Calculated properties

- B20 NiSi, ε_[111] = -2.4%, uniaxial: r2SCAN volume 11.0 Å³/atom [experiment: unstrained NiSi (Pnma): volume 12.15 Å³/atom (diffraction)]
- Li3AgCl4 in I-42m: PBEsol volume 21.3 Å³/atom
- Sn₂SSeTe₂ in P3m1, no. 156, biaxial ε∥ = +1%, (0001) plane: r2SCAN+rVV10 volume 28.3 Å³/atom
- ZrNiCuAl in P63mc: HSE06 volume 14.9 Å³/atom
- Ba₂CuO₂F in R3̄m, no. 166: optB86b-vdW volume 21.4 Å³/atom
- Zr₆Nb in R3̄, no. 148: BEEF-vdW volume 22.4 Å³/atom
- CaLuSe₂ in R3̄m, no. 166: BEEF-vdW volume 24.6 Å³/atom
- ScNbRh4 in F-43m: r2SCAN+rVV10 volume 15.7 Å³/atom